Calculated properties

With B3PW91, we obtain for cubic perovskite barium metasilicate [Pm-3m] a calculated minimum direct band gap of 3.472 eV, a polycrystalline shear modulus in the Voigt-Reuss-Hill approximation of 135.9 GPa, a Hill-averaged Young's modulus of 334.1 GPa, a C11 of 289.4 GPa, a C12 of 163.0 GPa and a C44 of 225.6 GPa. With SG4, we obtain for rhombohedral La2PTe [R-3m] an in-plane ρλ product of 18.84 10⁻¹⁶ Ω m² and a ρλ product along [001] of 35.97 10⁻¹⁶ Ω m². With RPA@PBEsol, we obtain for HfRuNiSi2 [I-4m2] (remark: doubtful: it includes the strain energy of another functional's geometry) a heat of formation of -0.6 eV/atom. Calculations on Mg2ZrN2 [P-3m1] (-1% uniaxial strain along [0001]) with DFT (r2SCAN) yield an average transverse strain of 0.078 %. With DFT (r2SCAN), we obtain for hexagonal TiZn3 [P6_3/mmc] (in the ZrZn3 lattice) an electrical resistivity at 300 K of 54 uOhm cm. With HSE06+D3(BJ), we obtain for orthorhombic copper germanate ((001) in-plane biaxial strain of -0.5%) (remark: not the ground state; without LO-TO splitting) a top zone-centre optical mode of 900 cm^-1. Measurements on unstrained CuGeO3 (orthorhombic, Pmma) find a highest zone-centre phonon of 880 cm⁻¹ (powder, 300 K, FT-Raman spectroscopy). Calculations on monoclinic Ga3AlPSb3 [Cm] ((010) in-plane biaxial strain of -2%) with PET-OMat-S (machine-learned potential) yield a lowest ω_opt(Γ) (< 0 if imaginary) of 42.38 cm^-1. Calculations on orthorhombic CoCu2Al [Pmmm] with SevenNet-l3i5 (machine-learned potential) yield a lowest ω_opt(Γ) (< 0 if imaginary) of 155.1 cm^-1.